DFT results

| compound | space group | case | method | remark | maximum zone-center phonon frequency (no LO-TO splitting) [1/cm] | lab value |
|---|---|---|---|---|---|---|
| rhombohedral SnGe₄Se₃Te₂ | R3m, #160 | - | PET-OMAD-S (machine-learned potential) | without LO-TO splitting | 189 | - |
| tetragonal Sr₂ZrTiO₆ | P4mm, #99 | - | DFT (PBE) | without LO-TO splitting | 764 | - |
| tetragonal K₂TaNbO₆ | P4mm, #99 | - | DFT (PBEsol) | without LO-TO splitting | 868 | - |
| trigonal Sn₅Si₃ | P3m1, #156 | - | PET-OMAD-S (machine-learned potential) | without LO-TO splitting | 357 | - |
| wurtzite ZnO | - | +1.6% strain along the [11̄00] axis, no transverse cell relaxation | DFT (PBE) | without LO-TO splitting | 497 | ZnO (P63mc): highest zone-centre phonon = 552 cm⁻¹ (the silent B1 mode, at 10 K, by inelastic neutron scattering, on a single crystal) |
| rhombohedral Ti₄VC₅ | R3̄m, #166 | - | GFN1-xTB (tight binding) | without LO-TO splitting | 618 | - |
| tetragonal In₂PAs | P4̄m2, #115 | +2% (100) biaxial strain | DFT-LDA | without LO-TO splitting | 293 | - |
| monoclinic RuNiSi₂ | P2₁, #4 | - | DFT (PBE) | without LO-TO splitting | 423 | - |
| Ca4Bi2O | I4/mmm | +1.5% uniaxial strain along [001] | DFT (PBEsol) | without LO-TO splitting | 321 | - |
| cubic Sr₂HfTiO₆ | Fm3̄m, #225 | - | DFT (PBEsol) | without LO-TO splitting | 855 | - |
| trigonal SrHfS₃ | P3m1, #156 | - | PET-MAD-S 1.6 (machine-learned potential) | without LO-TO splitting | 354 | - |
| rocksalt MnO | - | - | DFT (PBE) | not the ground state; doubtful; without LO-TO splitting | 277 | highest zone-centre phonon = 267 cm⁻¹ (295 K, infrared reflectivity) |